{"compound": "Y2Co3Al9", "space_group": "#63", "system": "(100) slab, spin-unpolarized", "method": "DFT (r2SCAN)", "specific surface energy [J m-2]": 1.76}
{"compound": "Ba3FeMoO7", "space_group": "#107", "method": "Meep, on r²SCAN+U with the gap of HSE06", "WGP extinction ratio at 248 nm [dB]": 16.9, "pass-axis transmittance of the wire grid at 248 nm [%]": 52}
{"compound": "Pr3Ni2B2N3", "space_group": "#139", "method": "DFT (r2SCAN)", "intrinsic (phonon-limited) resistivity along the easy transport direction at 300 K [uOhm cm]": 41.45}
{"compound": "TaMn", "space_group": "#221", "method": "r²SCAN+DMFT at 600 K with a fixed double counting, paramagnetic, with an assumed rate for phonons", "remark": "with mostly assumed scattering", "DMFT-calculated specific electrical resistance at 600 K [uOhm cm]": 32, "paramagnetic DMFT Seebeck coefficient at 600 K [uV/K]": 0.0}
{"compound": "Sm2InTe", "space_group": "Cmcm", "method": "DFT (r2SCAN)", "cutoff MFP giving half of the total lattice thermal conductivity at 300 K by the BTE with the r2SCAN meta-GGA [nm]": 29.7, "four-phonon scattering rate of heat-carrying phonons normalized to their total rate at 300 K (Boltzmann equation, r2SCAN functional) [%]": 10.9}
{"compound": "potassium dicyanamide", "space_group": "#14", "method": "hybrid DFT (HSE06)", "calculated VBM–CBM gap [eV]": 5.01}
{"compound": "MgHfO3", "space_group": "R-3", "method": "hybrid DFT (HSE06)", "calculated minimum direct band gap [eV]": 6.78}
{"compound": "LaMnSbO6", "space_group": "P312", "method": "hybrid DFT (HSE06)", "calculated VBM–CBM gap [eV]": 4.34}
{"compound": "samarium aluminate perovskite", "method": "r²SCAN, quasi-harmonic to first order", "α_V/3 at 300 K (r2SCAN) [ppm/K]": 6.7, "average linear thermal expansion coefficient from 300 to 1000 K calculated with r2SCAN [ppm/K]": 8.4, "r2SCAN Grüneisen parameter γ at 300 K": 1.34, "r2SCAN thermal pressure coefficient at 300 K [MPa/K]": 3.86}
{"compound": "Sc2IrIn", "space_group": "#225", "system": "spin-orbit: if heavy", "method": "Eliashberg theory (on r²SCAN's linear response, with PBEsol's spin-orbit correction)", "isotropic Eliashberg T_c (r2SCAN, SOC-corrected where applicable) [K]": 0.8, "superconducting transition temperature from anisotropic Eliashberg theory in r2SCAN, including any correction for spin-orbit coupling [K]": 0.8, "r2SCAN e-ph coupling parameter λ (incl. SOC correction, if any)": 0.53, "logarithmic average phonon frequency ω_log in r2SCAN, including any spin-orbit correction [meV]": 7.9, "γ (r2SCAN, with SOC correction if any) [mJ/(mol K²)]": 6.62, "r2SCAN London penetration depth λ_L in the clean limit, including any SOC correction [nm]": 70}
{"compound": "Mg3NiO4", "space_group": "#221", "method": "HSE06 with independent particles, at long wavelengths", "static-limit birefringence Δn(0) at the HSE06 independent-particle level": 0.000, "n(0) (HSE06, IPA)": 1.80}
{"compound": "Y6RuO12", "space_group": "#148", "method": "DFT (r2SCAN)", "calculated VBM–CBM gap [eV]": 0.08}
{"compound": "HfIrZn", "space_group": "#63", "system": "(130) slab", "method": "DFT (r2SCAN)", "specific surface energy [J m-2]": 1.77}
{"compound": "BiIn3Te2", "space_group": "P-3m1", "system": "(01-11) surface", "method": "r²SCAN+rVV10", "specific surface energy [J m-2]": 0.50}
{"compound": "AlSiCN", "space_group": "P3m1", "method": "AMSET without the carriers' screening of phonons (r²SCAN's bands fitted to HSE06's, with spin-orbit coupling)", "relative contribution of polar optical phonons to hole scattering in the pure crystal at 900 K [%]": 85, "AMSET p-type PF_best/PF_worst at 900 K and the optimal doping for the best axis": 8.4, "doping-optimised p-type AMSET power factor along the most favourable axis at 900 K [μW/(cm K²)]": 23.5, "AMSET electrical conductivity at 900 K for a hole concentration of 10¹⁹ cm⁻³ [S/cm]": 11, "μ_h (p = 10¹⁹ cm⁻³, 900 K, AMSET) [cm²/(V s)]": 7}
{"compound": "Ag2HgSnTe4", "space_group": "#121", "method": "hybrid DFT (HSE06)", "calculated minimum direct band gap [eV]": 0.27, "calculated E_g (with SOC) [eV]": 0.00}
{"compound": "erbium stannate", "space_group": "#227", "method": "DFT (r2SCAN)", "E_f [eV atom⁻¹]": -2.86}
{"compound": "LiSn2Te3", "space_group": "#71", "method": "the bands' velocities (r²SCAN, with PBEsol's spin-orbit correction)", "unscreened free-carrier plasma energy (r2SCAN meta-GGA, any SOC correction included) [eV]": 3.30}
{"compound": "C8N2F4", "space_group": "#19", "system": "(112) slab", "method": "r²SCAN+rVV10", "specific surface energy [J m-2]": 0.17}
{"compound": "Sr2Ge3O8", "space_group": "#186", "method": "DFT (r2SCAN)", "V/N [Å^3/atom]": 13.1}
{"compound": "Ca2InTaO6", "space_group": "#146", "method": "DFT (r2SCAN)", "E_f [eV atom⁻¹]": -2.96}
{"compound": "GaSnO2", "space_group": "#166", "method": "Eliashberg theory (on r²SCAN's linear response, with PBEsol's spin-orbit correction)", "γ (r2SCAN, with SOC correction if any) [mJ/(mol K²)]": 1.32, "superconducting transition temperature from anisotropic Eliashberg theory in r2SCAN, including any correction for spin-orbit coupling [K]": 0.3, "electron-phonon coupling constant λ": 0.37, "superconducting critical temperature T_c from the isotropic Eliashberg equations [K]": 0.1, "r2SCAN London penetration depth λ_L in the clean limit, including any SOC correction [nm]": 35, "clean-limit coherence length (r2SCAN, with any SOC correction) [nm]": 9885}
{"compound": "SiAsN3", "space_group": "#4", "method": "DFT (r2SCAN)", "V/N [Å^3/atom]": 12.4}
{"compound": "Fe5Sn2B", "space_group": "I4/mcm", "method": "DFT (r2SCAN)", "crystallographic density D_x [g cm⁻³]": 7.97, "formation energy with respect to competing phases [meV/atom]": 276, "cohesive energy (E_coh) [eV atom⁻¹]": 4.32, "Fermi-level density of states [per eV per atom]": 0.51}
{"compound": "Zr2SnN", "space_group": "#194", "method": "DFT (r2SCAN)", "spread of SC gap Δ(k) over the FS, r2SCAN [%]": 41, "clean-limit coherence length (r2SCAN) [nm]": 278, "intrinsic London penetration depth calculated with r²SCAN [nm]": 45, "λ⟨ω²⟩ (r2SCAN) [meV²]": 509, "electron-phonon-coupling-weighted log-average phonon energy [meV]": 22.6}
{"compound": "NbMoS4", "space_group": "Pm", "method": "optB86b-vdW", "E_f [eV atom⁻¹]": -1.04}
{"compound": "La2NiN3", "space_group": "Immm", "method": "DFT (r2SCAN)", "B_0 [GPa]": 156}
{"compound": "diopside (CaMgSi2O6)", "space_group": "C2/c", "experiment": "mean speed of sound 4.989 km/s (measured elastic constants)", "method": "DFT (r2SCAN)", "Debye sound velocity [km s⁻¹]": 5.22, "fastest elastic wave speed in any crystal direction [km s⁻¹]": 9.42, "speed of the slowest acoustic mode in its slowest direction [km s⁻¹]": 4.13, "polycrystalline acoustic impedance [MRayl]": 26.4, "amorphous limit of the lattice thermal conductivity at 300 K from the Cahill model [W/m·K]": 1.46}
{"compound": "Sc2TeI2", "space_group": "#166", "method": "r²SCAN+D4", "crystallographic density D_x [g cm⁻³]": 5.09, "formation energy with respect to competing phases [meV/atom]": 13, "Fermi-level density of states [per eV per atom]": 0.52}
{"compound": "ZrP2O6F2", "space_group": "#164", "method": "HSE06+D3", "V/N [Å^3/atom]": 13.7}
{"compound": "Mn4Ta2O9", "space_group": "#165", "method": "r²SCAN+U, with HSE06's ε∞", "highest Γ-point phonon frequency including LO–TO splitting [1/cm]": 781, "birefringence Δn at zero frequency": 0.235}
{"compound": "Zn2Sn2AsP3", "space_group": "C2", "method": "AMSET without the carriers' screening of phonons (r²SCAN's bands fitted to HSE06's, with spin-orbit coupling)", "electron mobility at n = 10¹⁹ cm⁻³ and 300 K (AMSET) [cm²/(V s)]": 754}